DFT results

Zn3Ag2La in P6/mmm / DFT-r2SCAN / volume per atom: 19.2 Å3/atom
L12 MnPt3 in Pm-3m, (111) surface / PET-MAD, on structures that it relaxed and DFT didn't (remark: on (111), C next to Mn, H to Pt) / dissociative adsorption energy of CH4 with fragments on neighboring sites, relaxed and evaluated with a machine-learned potential: -0.06 eV
cotunnite HfO2 in Pnma / DFT-r2SCAN / volume per atom: 9.9 Å3/atom [measured: HfO2 (P21/c): volume 11.53 Å³/atom (diffraction)]
Zn3Ba2 in Immm / r2SCAN+rVV10 / bulk modulus: 28 GPa
AlGaAg2Te4 in I-4 / DFT-r2SCAN / E_form: -0.39 eV/atom
Zn4RuY2 in P4/nmm / DFT-r2SCAN / volume per atom: 18.0 Å3/atom
Gd2ICl5 in Pm / an estimate of Ce³⁺'s light (PBEsol ΔSCF and a learned potential's force constants) / estimated ΔE_Stokes(Ce³⁺): 0.25 eV / estimated FWHM of each of the two Ce³⁺ emission bands at 300 K: 192 meV
columbite-type tin(IV) oxide, Zn(i) center / the study of a defect (r2SCAN, against HSE06's band edges) / ΔEf of the defect at midgap under optimal growth conditions for its formation: -1.13 eV / energy to form the interstitial from its elemental reservoir at a mid-gap Fermi level: -1.63 eV
Sc2Fe3Si in P63/mmc, (10-11) surface / DFT-r2SCAN / E_surf: 2.10 J m⁻²
ZrMgLi2O4 in Imm2 / derived from HSE06, and from the study of self-trapping (r2SCAN+rVV10, with the carrier's self-interaction removed), with any spin-orbit correction / computed separation of the self-trapped hole level from the CBM (any SOC correction included in the gap): 2.52 eV
CaCu16Cd7Si8S32 in Cm / DFT-HSE06 / mass density: 4.10 g/cc / E_hull (compound itself excluded from the hull): 3 meV atom⁻¹
LiCsCl2 in P4/nmm / DD-r2SCANH with spin-orbit coupling / smallest vertical gap relative to the band gap Eg, both from DD-r2SCANH: 0.19 eV
Co14FeGe in P4/mmm / DFT-r2SCAN / largest local moment: 2.96 μB / Js: 1.82 T / spin polarization ratio at the Fermi energy (absolute value): 60 % / min(E_non-FM) − EFM: 85 meV per magnetic atom
GaSe in P-6m2 / r2SCAN+rVV10 / volume per atom: 24.5 Å3/atom [measured: volume 24.14 Å³/atom (diffraction)]
Ge2TeSe in Pm, neutral Te vacancy / r2SCAN+rVV10 / vacancy-induced change in total magnetic moment: 0.00 μB
BaAg7Cl12 in Im-3 / r2SCAN+rVV10 / bulk modulus: 49 GPa